DD-r²SCANH gives K2GeMoN4 (space group I-4) a computed minimum direct energy gap of 4.275 eV.
In the lab, unstrained In0.5Ga0.5P (alloy, F-43m) shows a band gap of 1.9 eV (295 K). optB88-vdW predicts that rhombohedral ordered In0.5Ga0.5P (space group R3m) (cell parameters taken from InGaAs2) (remark: doubtful: the gap is so narrow that the bands may be crossed or inverted) has a computed minimum direct energy gap of 0.045 eV.
DFT-PBEsol predicts that monoclinic AgHgAlTe3 (space group Cm) (remark: doubtful: the gap is so narrow that the bands may be crossed or inverted) has a computed minimum direct energy gap of 0.095 eV.
DFT-HSE06 gives monoclinic Be2Sn2P3Sb (space group C2) (cell parameters taken from Be2Sn2P3As) a computed minimum direct energy gap of 0.972 eV.
DFT-HSE06 predicts that orthorhombic ordered Sc0.25Al0.75N (space group Amm2) (at a pressure of 4 GPa) has a computed minimum direct energy gap of 4.429 eV.
CAM-B3LYP predicts that monoclinic Ag2CO3 (space group P21/m) (at a pressure of 2.5 GPa) has a computed minimum direct energy gap of 6.063 eV.
In experiments on Ba2BiTaO6 (R-3), the band gap is 3.2 eV (film, 40 nm, optical absorption). BEEF-vdW gives Ba2BiTaO6 (space group C2/m) (-1% uniaxial strain along [001]) a computed minimum direct energy gap of 2.705 eV.
DFT-PBEsol predicts that Li2Al2Se3Te (space group C2) has a computed minimum direct energy gap of 2.538 eV.
DFT-HSE06 gives rhombohedral CuBr3 (space group R-3m) (cell parameters taken from AgBr3) a computed minimum direct energy gap of 1.171 eV.
DFT-PBEsol gives InGaAl2P4 (space group R3m) a computed minimum direct energy gap of 1.251 eV.
DFT-HSE06 gives orthorhombic LaTaO4 (biaxial ε∥ = -2.4%, (010) plane) a computed minimum direct energy gap of 5.272 eV.
DFT-r2SCAN predicts that rhombohedral BaGeO3 (space group R-3) (biaxial ε∥ = +0.5%, (11-20) plane) has a computed minimum direct energy gap of 4.304 eV.
HSE12 gives Sc5GaN6 (space group P2/m) a computed minimum direct energy gap of 1.698 eV.
r²SCAN+D3(BJ)-ATM predicts that orthorhombic Al4GeHfO10 (space group Amm2) (at a pressure of 5 GPa) has a computed minimum direct energy gap of 4.964 eV.
DFT-HSE06 predicts that AgCuTlInS4 (space group I-4) has a computed minimum direct energy gap of 0.611 eV and a hole effective mass mh* harmonically averaged over directions of 0.270 m_0.
HISS predicts that CaClI (space group C2/m) (-3% uniaxial strain along [001]) has a computed minimum direct energy gap of 5.840 eV.